With SCAN, we obtain for B20 RuGe a formation energy from the elements of -0.36 eV/atom. Calculations on A15 Cr3Ga (No. 223) with AM05 yield a formation energy from the elements of -0.10 eV/atom. When it is measured, the formation enthalpy is -47.1 kJ/mol, or -0.122 eV per atom (give or take 0.019, by high-temperature direct synthesis calorimetry). Calculations on CdCl2 (cadmium(II) chloride) (No. 166) with revPBE+D3 yield a formation energy from the elements of -1.20 eV/atom. Experimentally, it has a formation enthalpy of -391.5 kJ/mol (C19, 298.15 K). With r2SCAN+D3, we obtain for chiolite Na5Al3F14 a formation energy from the elements of -3.54 eV/atom. Experiment gives it a formation enthalpy of -7581.4 kJ/mol (chiolite, single crystal, 298.15 K, solid-electrolyte emf). Calculations on orthorhombic platinum monogermanide with r2SCAN-L yield a formation energy from the elements of -0.41 eV/atom. Experimentally, it has a formation enthalpy of -91 kJ/mol (by direct synthesis calorimetry). With RPBE, we obtain for Cs1 Gd1 Te3 Zn1 (No. 63) a formation energy from the elements of -1.14 eV/atom. Calculations on Ag2VI3O11 (Pbca) with HSE06+D3 yield a formation energy from the elements of -0.63 eV/atom. Calculations on Na1 S2 Yb1 (No. 166) with r2SCAN+D4 yield a formation energy from the elements of -1.92 eV/atom.